- monoclinic Li5TaO5 (C2/m), temperature: 300, mass of: Ta, mass: 92.9: Boltzmann equation in r2SCAN, with Ta's mass set to 92.9 wave-like tunneling fraction of the lattice thermal conductivity at room temperature from the Boltzmann transport equation in r2SCAN with the mass of one element altered 12.76 %, four-phonon contribution to the total scattering rate of heat-carrying phonons at room temperature with one element's mass modified (BTE, r2SCAN) 14.5 %, Λ50 at room temperature (phonon BTE, r2SCAN, mass of one element changed) 20.8 nm, lattice thermal conductivity along the a axis at room temperature from the Boltzmann transport equation in r2SCAN with the atomic mass of one element changed 4.43 W/m-K, b-axis lattice thermal conductivity at room temperature (BTE, r2SCAN) with the atomic mass of one element changed 7.50 W/m-K, κL along c at room temperature (r2SCAN BTE, mass of one atomic species changed) 4.17 W/m-K
- BaBS3 (P21/c), temperature: 300: Boltzmann equation in r2SCAN lattice thermal conductivity (κxx + κyy + κzz)/3 at room temperature (r2SCAN, BTE) 0.99 W/m-K, lattice thermal conductivity along the least conductive direction at room temperature (r2SCAN) 0.53 W/m-K, lattice thermal conductivity anisotropy κ_max/κ_min at room temperature (r2SCAN) 3.06, average frequency-normalised phonon broadening at room temperature at the r2SCAN level 3.9 %, off-diagonal share of the lattice thermal conductivity at room temperature from r2SCAN Boltzmann transport 17.50 %
- rhombohedral GaS (R-3m): optB88-vdW calculated Eg^dir 1.24 eV [experimental value: GaS (3-layer polytype, R-3m): band gap = 2.55 eV (film, room-temperature photoluminescence)]
- monoclinic Sb5Se5S2 (C2/m): r2SCAN+rVV10, with independent particles imaginary refractive index k of the film at 248 nm 2.40, index of refraction of the film at 248 nm 1.43
- cotunnite HfO2 (Pnma), temperature: 300: Boltzmann equation in PBEsol average lattice thermal conductivity at room temperature from the Boltzmann transport equation (PBEsol) 7.98 W/m-K, lattice thermal conductivity along the least conductive direction at room temperature (BTE, PBEsol) 6.57 W/m-K, lattice thermal conductivity anisotropy κ_max/κ_min at room temperature (PBEsol, BTE) 1.35, PBEsol-BTE average phonon linewidth normalized by frequency at room temperature 2.00 %, κC/(κP + κC) at room temperature (PBEsol phonon BTE) 5.00 % [experimental value: HfO2 (phase not stated): thermal conductivity = 1.14 W/(m K) (298 to 698 K)]
- wurtzite ZnS (P63mc): DFT (r2SCAN) ρ_calc 4.13 g/cm^3, energy relative to the most stable decomposition products -597 meV atom⁻¹, cohesive energy (E_coh) 3.19 eV/atom [experimental value: density = 4.09 g/cm³ (wurtzite 2H, X-ray density); ZnS (phase not stated): cohesive energy = 3.19 eV per atom]
- (211) cubic CaPd3O4 surface (Pm-3n): DFT (r2SCAN) E_surf 1.47 J/m^2
- wurtzite-derived Zn3MoN4: r2SCAN, harmonic r2SCAN wavenumber of the lowest Γ-point optical phonon (negative when imaginary) 108 1/cm, highest q = 0 phonon frequency from the analytic part of the r2SCAN dynamical matrix 848 1/cm, lowest r2SCAN phonon frequency at zone-boundary points q = G/2 (negative if imaginary) 73 1/cm, largest-magnitude imaginary frequency in the r2SCAN phonon spectrum (shown as negative, 0 if none) 0 1/cm, highest r2SCAN phonon frequency 854 1/cm, centre of gravity of the r²SCAN vibrational density of states 368 1/cm
- (010) alpha-MnMoO4 surface: DFT (r2SCAN) E_surf 0.36 J/m^2
- KCu2Se2 (I4/mmm): phonons alone in r2SCAN, at 300 K r2SCAN electron mean free path at room temperature 5.4 nm
- scheelite-type EuMoO4: r2SCAN+U net magnetic moment μ 1.17 Bohr magnetons per atom
- rhombohedral Cu3TaTeS3 (R3m): r2SCAN+rVV10 net magnetic moment μ 0.00 Bohr magnetons per atom
- monoclinic CaRuO4 (P2/c): DFT (r2SCAN) r2SCAN BTE mean free path Λ50 at 50% thermal conductivity accumulation at room temperature 12.3 nm, Γ_4ph/Γ_total of heat-carrying phonons at room temperature (r2SCAN, BTE) 5.0 %, ratio of polycrystalline to single-crystal lattice thermal conductivity for 50 nm grains at room temperature in r2SCAN 73.3 %
- monoclinic Li4Ni3Mn(PO4)4 (Pm): r2SCAN+U net magnetic moment μ 0.11 Bohr magnetons per atom
- cubic Ti2Co (Fd-3m): DFT (r2SCAN) V/N 14.6 Å³/atom
- La2HgO2 (I4/mmm): DFT (r2SCAN) incompressibility 63 GPa
- cubic ZrTi3N4 (Pm-3m): PBEsol with the coupling to phonons electronic heat capacity coefficient γel 13.75 mJ/(mol K²)
- (11-20) rhombohedral Fe6CoSi surface (R-3m): DFT (r2SCAN) E_surf 2.43 J/m^2
- orthorhombic Sc2CuSe (Pnma): DFT (r2SCAN) ρ_calc 5.02 g/cm^3, energy relative to the most stable decomposition products 54 meV atom⁻¹, cohesive energy (E_coh) 4.62 eV/atom, total density of states (TDOS) at EF 0.69 per eV per atom
- γ-Y2Si2O7 (P21/c), (011) surface: DFT (r2SCAN) E_surf 1.29 J/m^2
- (310) orthorhombic Ca2Ir3Al9 surface (Cmcm): DFT (r2SCAN) E_surf 1.46 J/m^2
- rhombohedral Ni3C: DFT (r2SCAN) ρ_calc 8.15 g/cm^3, energy relative to the most stable decomposition products 76 meV atom⁻¹, cohesive energy (E_coh) 5.32 eV/atom, total density of states (TDOS) at EF 0.67 per eV per atom [experimental value: Ni3C (trigonal, R-3c): density = 7.957 g/cm³]
- tetragonal MgHg4Te5 (I-4m2): r2SCAN+rVV10 ρ_calc 7.05 g/cm^3, energy relative to the most stable decomposition products 7 meV atom⁻¹, cohesive energy (E_coh) 2.04 eV/atom
- monoclinic Sc2NiSi (P21/m): Meep, on r2SCAN 248 nm extinction ratio as a wire-grid polarizer 27.8 dB, TM transmittance of the wire-grid polarizer at 248 nm 44 %
- (102) orthorhombic ScFe3Si2 surface (Pmmn): DFT (r2SCAN) E_surf 2.12 J/m^2
- tetragonal K3Ni2F7 (I4/mmm): r2SCAN+U E_f -2.73 eV/atom
- orthorhombic Pd3Sn2Sb (Cmcm): DFT (r2SCAN) E_f -0.48 eV/atom
- (100) tetragonal MgZr8 surface (I4/mmm): DFT (r2SCAN) E_surf 1.61 J/m^2
- monoclinic Bi5CuS8 (C2): r2SCAN+rVV10 net magnetic moment μ 0.00 Bohr magnetons per atom
- Sc6CN2 (C2/m): DFT (r2SCAN) r2SCAN resistivity of a square wire of width 8 nm at room temperature, including any spin-orbit correction 31.0 μΩ cm, electron transport relaxation time τtr at room temperature (Drude model, r2SCAN, incl. any SOC correction) 19.2 fs, ρph(77 K) from Ziman's formula (r2SCAN, with any SOC correction) 1.94 μΩ cm, Drude plasma frequency from r2SCAN, SOC-corrected where applicable 2.85 eV, temperature coefficient of resistivity (TCR) due to electron-phonon scattering at room temperature 0.446 % per K, resistivity anisotropy ρ_max/ρ_min (r2SCAN, with any spin-orbit correction) 5.89
- Mo2SeS3 (P3m1): vdW-DF-cx net magnetic moment μ 0.00 Bohr magnetons per atom
- tetragonal Sc5Mg4 (I4/mmm): DFT (r2SCAN) (remark: the magnetic order is undecided) net magnetic moment μ 0.00 Bohr magnetons per atom